Simulation summary

Compound	Space group	System	Method	Remark	Result	observed
YFeC	P42/mmc, no. 131	point defect V_C⁰, 24-atom host supercell	PBEsol	-	DOS near EF (about ±0.4 eV) 0.859 states/eV per atom; spin polarization around the Fermi energy -26.66 %; net spin magnetic moment per cell 7.525 Bohr magnetons; largest local magnetic moment (spin contribution) 1.171 Bohr magnetons	-
Y2IrNi	Amm2, no. 38	-	r2SCAN+rVV10	-	volume 20.6 A^3/atom	-
AgC2N3	Pnma	As substituting for C (site 2 of 2), 1 in 16	OFR2	-	net spin magnetic moment per cell 1 Bohr magnetons; largest local magnetic moment (spin contribution) 0.423 Bohr magnetons	-
NaNiO6I	P312	-	PBEsol	-	volume 12.4 A^3/atom	-
TiNb3CN3	R3m, no. 160	(11-20) surface plane, d_slab = 4.6 Å	HSE06	-	workfunction 3.66 eV	-
Mo6IrPt	Pm-3, no. 200	point defect Ir_Pt⁰, 32-atom host supercell	r²SCAN	-	average outward displacement of the defect's nearest neighbors -0.010 Å; largest displacement magnitude among host-lattice atoms 0.010 Å	-
Ca6SeTe5	C2/m, no. 12	(010) surface plane, d_slab = 13.2 Å	HSE06	-	specific surface energy 0.61 J/m²	-
AgInBi	Immm, no. 71	(001) surface plane, d_slab = 11.7 Å	PBEsol	-	specific surface energy 0.77 J/m²	-
Cd5Zn3Se2Te6	R3m, no. 160	point defect V_Cd⁰ (site 4 of 5), relative to the pure elements, supercell of 48 atoms	MACE-MPA-0+D3(BJ) (machine-learned potential)	-	E_f 1.51 eV	-
RhCu4Al5	-	slab cut parallel to the (110) plane, roughly 9 Å in thickness, a {310} face of the cubic parent, outermost copper substituted with silver	PBEsol	-	average nearest-neighbor distance ⟨dNN⟩ 2.538 Å; distance between the outermost atomic planes 8.595 Å; dNN between a substituted site and the rest of the film 2.617 Å	-
CoPtZn2	Fm-3m, no. 225	point defect Ga_Zn, substitution level 1/16	LDA	doubtful	DOS near EF (about ±0.4 eV) 0.632 states/eV per atom	-
Te2As2Se	-	point defect As_Se⁰ in a sheet, 60-atom host supercell	PBEsol	-	calculated maximum bandgap in the neighbourhood of the Fermi energy 0.713 eV; calculated energy gap between occupied and unoccupied states 0.000 eV	-
MoVSe3Te	P3m1, no. 156	point defect Fe_V, substitution level 1/4	rev-vdW-DF2	-	DOS near EF (about ±0.4 eV) 0.306 states/eV per atom; spin polarization around the Fermi energy -0.68 %; net spin magnetic moment per cell 0.617 Bohr magnetons; largest local magnetic moment (spin contribution) 0.679 Bohr magnetons	-
GeCu2O4	Fddd, no. 70	-	HSE06	-	calculated maximum bandgap in the neighbourhood of the Fermi energy 3.207 eV; calculated energy gap between occupied and unoccupied states 3.207 eV; largest local magnetic moment (spin contribution) 0.763 Bohr magnetons	GeCu2O4 (I41/amd): ordered moment 0.89 μB (for Cu, 2 K, neutron powder diffraction)
Ba3Pd2Zn4	C2/m	-	LDA	-	volume 24.8 A^3/atom	-
TiRu4NiAl2	R-3m	neutral Al vacancy, 32-atom cell	r²SCAN	-	average outward displacement of the defect's nearest neighbors -0.056 Å; largest displacement magnitude among host-lattice atoms 0.156 Å	-
Pb4SnTe5	I4/mmm, no. 139	-	PBEsol	-	volume 33.0 A^3/atom	-
ordered CdSe0.5Te0.5	P4/nmm, no. 129	(100) surface plane, d_slab = 8.3 Å	vdW-DF3-opt2	doubtful: it includes the strain energy of another functional's geometry	specific surface energy 0.25 J/m²	-
Rh2AgSn2	P4/mbm, no. 127	(100) surface plane, d_slab = 11.3 Å	r²SCAN	-	specific surface energy 1.56 J/m²	-
HfZrN	P3m1, no. 156	(11-20) surface plane, d_slab = 11.3 Å	HSE06	-	calculated band-gap energy 0.00 eV	-
Pt6AuCu5	Immm, no. 71	-	r2SCAN+SOC	-	DOS near EF (about ±0.4 eV) 0.926 states/eV per atom	-
BeSeO	P213, no. 198	-	HSE06	-	formation energy from the elements -0.68 eV/atom	-
SnAt2	P63mc, no. 186	2D sheet, number of layers: 1	HSE06	-	effective mass of electrons 0.19 m₀	-
Sc5GeS5	C2/m, no. 12	-	PET-OMat-S (machine-learned potential)	-	bulk modulus 78 GPa	-
GeScBiTe4	I-4m2, no. 119	-	PBEsol	-	Γ-point frequency of the computational cell's topmost phonon branch 218.5 cm⁻¹	-
CsK3NiO4	Cm, no. 8	-	HSE06	-	formation energy from the elements -1.06 eV/atom	-
Rh2O3 (rhodium(III) oxide)	Pbcn, no. 60	(100) surface plane, d_slab = 14.5 Å	r²SCAN	-	electron affinity (EA) 4.07 eV	-
CdZn4S2Se3	R3m, no. 160	-	PBEsol	-	min. optical phonon freq. at Γ (imag. as negative) 32.96 cm⁻¹	-
MnFe3Ni8	F222, no. 22	-	r²SCAN	-	DOS near EF (about ±0.4 eV) 0.682 states/eV per atom; spin polarization around the Fermi energy -57.78 %; largest local magnetic moment (spin contribution) 3.459 Bohr magnetons	-
Sr4RuFe3O12	P4/mmm, no. 123	point defect B_i⁰, 40-atom host supercell	r²SCAN	-	largest displacement magnitude among host-lattice atoms 0.472 Å	-
ordered MoS1.75Te0.25	P3m1, no. 156	point defect V_S⁰ (site 6 of 7), relative to the pure elements, supercell of 36 atoms	rev-vdW-DF2	doubtful: it includes the strain energy of another functional's geometry	E_f 3.34 eV	-
TiV3C2P2	P3m1, no. 156	-	PBEsol	-	formation energy from the elements -0.90 eV/atom	-